Calculated properties

When CsK2I3 (space group P-3m1) is calculated with CAM-B3LYP, the calculated smallest direct gap is 7.480 eV. We ran HISS on In7GaP5Sb3 (space group R3m) and found that its calculated smallest direct gap is 0.217 eV. We ran PBE0 on In3AlP2As2 (space group P3m1) and found that its calculated smallest direct gap is 1.767 eV. When Mg3Al2O6 (space group R3m) is calculated with TPSSh, the calculated smallest direct gap is 4.807 eV. We ran PBEsol+D3 on LiGaGeO4 (space group I-4) and found that its calculated smallest direct gap is 3.268 eV. We ran optB88-vdW on Ge2SnSi3C6 (space group P1) and found that its calculated smallest direct gap is 1.443 eV. We ran HSE06+D3 on AsOF (space group Cc) (at 2 GPa) and found that its calculated smallest direct gap is 5.478 eV. We ran r2SCAN on CsBiF4 (space group C2) and found that its calculated smallest direct gap is 5.328 eV. We ran r2SCANh on InGaP2 (space group P3m1) (+3% biaxial strain in the (0001) plane) and found that its calculated smallest direct gap is 1.050 eV. When unstrained Ga0.5In0.5P (alloy, F-43m) is measured, the band gap is 1.9 eV (298 K, direct, random alloy (disordered Ga/In)). When C13H10N4O5 (space group C2) (at 0.5 GPa) is calculated with HISS, the calculated smallest direct gap is 3.269 eV. We ran HSE06 on LiIn2S3I (space group Cm) (on the lattice of LiIn2Se3I) and found that its calculated smallest direct gap is 2.303 eV. When LiBaSr3B3N6 (space group R-3m) is calculated with DD-r2SCANH, the calculated smallest direct gap is 5.199 eV. We ran r2SCAN on CsNaBi2Ti4O12 (space group Amm2) (-1.5% biaxial strain in the (001) plane, other dimensions held) and found that its calculated smallest direct gap is 2.873 eV. When MgVSbO6 (space group Cm) is calculated with HSE06, the calculated smallest direct gap is 3.557 eV. We ran r2SCAN on SrGeTe2 (space group P4/mmm) and found that its calculated smallest direct gap is 1.037 eV. When CsRb2CdF5 (space group Immm) is calculated with r2SCAN, the calculated smallest direct gap is 5.218 eV. We ran HSE06 on InAl2GaAs2Sb2 (space group Cm) and found that its calculated smallest direct gap is 1.039 eV and its median energy of the optical transitions is 4.215 eV. We ran r2SCAN on CdTe (cadmium(II) telluride) (space group P6422) and found that its calculated smallest direct gap is 0.738 eV. Measurements on CdTe (F-43m) find a band gap of 1.45 eV (bulk). We ran DSH on Rb6H4ClF (space group C2/m) and found that its calculated smallest direct gap is 6.313 eV. We ran HSE06 on BaAgN (space group C2/c) and found that its calculated smallest direct gap is 1.200 eV. We ran HSE06 on Lu6WO12 (space group R-3) and found that its calculated smallest direct gap is 4.344 eV. We ran Hartree-Fock on CsVN2 (space group Fd-3m) (+1% uniaxial strain along [110]) and found that its calculated smallest direct gap is 7.638 eV. We ran BLYP on BeCd4S5 (space group I-4) and found that its calculated smallest direct gap is 1.575 eV. We ran HSE12 on Mg2Hg2SSe3 (space group P3m1) and found that its calculated smallest direct gap is 1.271 eV. We ran HSE06 on PbZrP2O8 (space group C2/m) and found that its calculated smallest direct gap is 5.951 eV and its hole mass (harmonic mean over directions) is 1.440 m_e. We ran HSE06 on TiZrO4 (space group C2/m) (+3% uniaxial strain along [001], other dimensions held) and found that its calculated smallest direct gap is 4.963 eV and its median energy of the optical transitions is 8.618 eV. In the lab, unstrained TiZrO4 (alloy, Pbcn) shows a band gap of 3.65 eV (diffuse reflectance at room temperature). When In2PAs (space group P-4m2) is calculated with PBEsol (remark: doubtful: the gap is so narrow that the bands may be crossed or inverted), the calculated smallest direct gap is 0.057 eV. We ran HSE06 on In2Al2As3Sb (space group Fmm2) and found that its calculated smallest direct gap is 1.167 eV. When RbNa2VO4 (space group I-42m) is calculated with SCAN+rVV10, the calculated smallest direct gap is 4.250 eV. We ran HSE06 on Pb4AgAuO6 (space group Cmcm) (at 20 GPa) and found that its calculated smallest direct gap is 1.103 eV. We ran PBEsol0 on C3H5NTe2 (space group P-1) and found that its calculated smallest direct gap is 3.565 eV. We ran r2SCAN on In3Al2Sb3As2 (space group Cm) (+2% biaxial strain in the (001) plane) and found that its calculated smallest direct gap is 0.427 eV.